Computed values

We ran PET-OMat-S (machine-learned potential) on the (11-20) SnSiC₂ surface (R3m) (t_film = 10.0 Å) and found that its surface energy per unit area is 1.7 J/m^2.
We ran GGA-PBEsol on a film with its surfaces parallel to the (11-20) planes of AlCaSi (thickness ≈ 10 Å, indices referred to the ordered cell) and found that its electronic DOS in a window of about ±0.2 eV centered on the Fermi energy is 0.467 states/eV per atom.
In experiments on bulk Mn (P4132), the band gap is 0 eV (a metal, no gap). When the (0001) hexagonal close-packed Mn surface (t_film = 16.1 Å) is calculated with r²SCAN (remark: doubtful), the theoretical E_gap is 0.0 eV.
When H substituting for O (next to 6 Mg) in LiMg6MnO8 (P4/mmm) (1 in 16) is calculated with GGA-PBE, the electronic DOS in a window of about ±0.4 eV centered on the Fermi energy is 0.078 states/eV per atom, the spin polarization near the Fermi level is 71.25 %, the total magnetic moment per cell is 8.98 μ_B and the largest local magnetic moment (spin contribution) is 4.025 μ_B.
When InGaAl2P3N (Pm) is calculated with MACE-MPA-0 (machine-learned potential), the enthalpy of mixing ΔH_mix from the Pm end members InGaAl₂N₄ and InGaAl₂P₄ is 104.9 meV per atom.
When a P substitutional on C (P_C) in Si₃CGe₂ (I-4m2) (substitution level 1/5) is calculated with GGA-PBE (remark: doubtful: it includes the strain energy of another functional's geometry), the ΔE_sub is -2.2 eV.
When a neutral F interstitial in diamond cubic Si (Fd-3m) (32-atom cell, from the pure elements) is calculated with GGA-PBE (remark: doubtful: it includes the strain energy of another functional's geometry), the formation enthalpy is -1.3 eV.
When the (110) surface of WMoSi4 (C2/m) (8.9 Å film) is calculated with PET-MAD-S 1.6 (machine-learned potential), the surface energy per unit area is 2.4 J/m^2.
We ran HSE on a Sn substitutional on As (Sn_As) (site 5 of 5) in Al₃Ga₃PAs₅ (P3m1) (doped with 20% tin) and found that its theoretical electronic gap between occupied and empty levels is 0.000 eV.
We ran GGA-PBEsol on a S substitutional on O (S_O) (site 1 of 2) in Cr₂MnO₄ (I4₁md) (substitution level 1/16) (remark: doubtful) and found that its ΔE_sub is 3.0 eV.
When the (100) B₃Al₂As₅ surface (C2) (t_film = 12.4 Å) is calculated with GGA-PBEsol (remark: doubtful: it includes the strain energy of another functional's geometry), the surface energy per unit area is 1.4 J/m^2.
In the lab, MgB2 (P6/mmm) shows a formation enthalpy of -13.3 kcal/mol (298 K). When AlB2-type MgB₂ is calculated with DFT-LDA, the ΔHf is -0.2 eV per atom.
When the (010) FeCo surface (Cmme) (t_film = 4.0 Å) is calculated with GGA-PBEsol, the total magnetic moment per atom is 2.2 Bohr magnetons per atom.
We ran GGA-PBEsol on Ga₅InAs₂P₄ (P1) and found that its theoretical E_gap is 0.9 eV.
When the (10-10) Al₃ScO₆ surface (P-3m1) (t_film = 10.9 Å) is calculated with HSE, the E_vac − E_CBM is 2.6 eV.
We ran GGA-PBEsol on a neutral Se vacancy in a sheet of GeSSe (under -1% of biaxial strain in its plane, 36-atom cell) (remark: doubtful) and found that its total magnetic moment per cell is 0.435 μ_B and its largest local magnetic moment (spin contribution) is 0.012 μ_B.